- TaTiRu2 (P4/mmm), -1.5% biaxial strain in the (100) plane: GGA-PBE DOS near E_F (about ±0.2 eV) 0.756 states/eV per atom
- fcc Ir (Fm-3m): GGA-PBE DOS near E_F (about ±0.2 eV) 0.942 states/eV per atom, average Fermi velocity 7.713 10⁵ m/s
- rocksalt AgF, (110) in-plane biaxial strain of -0.5%: GGA-PBE (remark: doubtful) DOS near E_F (about ±0.2 eV) 0.181 states/eV per atom
- hcp Zn (P6₃/mmc, #194): GGA-PBEsol DOS near E_F (about ±0.2 eV) 0.205 states/eV per atom, average Fermi velocity 13.54 10⁵ m/s, melting temperature 669.2 K [experimental value: melting point 693 K (CRC Handbook value)]
- As1 In4 N1 Sb2 (R3m, #160): GGA-PBE DOS near E_F (about ±0.2 eV) 0.205 states/eV per atom
- La1 O2 Se1 Ti1 (P4/mmm, #123), lattice fixed to that of LaTiO₂S: GGA-PBE DOS near E_F (about ±0.2 eV) 0.369 states/eV per atom
- Ge1 W2 (I4/mmm, #139): SCAN DOS near E_F (about ±0.2 eV) 0.777 states/eV per atom, average Fermi velocity 4.557 10⁵ m/s
- CaIn2 (P63/mmc), +1.2% biaxial strain in the (0001) plane: GGA-PBEsol DOS near E_F (about ±0.2 eV) 0.180 states/eV per atom, ΔE vs. the undeformed cell 2.145 meV atom⁻¹, average in-plane normal stress (+ tensile, − compressive) 1.362 GPa
- Cr3 Si4 Ti1 (R3, #146): GGA-PBE DOS near E_F (about ±0.2 eV) 0.710 states/eV per atom
- HfTiNbN3 (I4mm), +0.5% uniaxial strain along [110]: GGA-PBEsol DOS near E_F (about ±0.2 eV) 0.384 states/eV per atom, ΔE vs. the undeformed cell 0.390 meV atom⁻¹, axial stress under uniaxial loading (tensile positive) 3.023 GPa
- Cu3 Ga1 (Pm3̄m, #221): GGA-PBEsol DOS near E_F (about ±0.2 eV) 0.289 states/eV per atom, average Fermi velocity 10.93 10⁵ m/s
- ordered Ta₀.₅Nb₀.₅C (R3̄m, #166): GGA-PBE DOS near E_F (about ±0.2 eV) 0.341 states/eV per atom, average Fermi velocity 7.362 10⁵ m/s, ΔE (vs. P3̄m1 phase) -3.02 meV atom⁻¹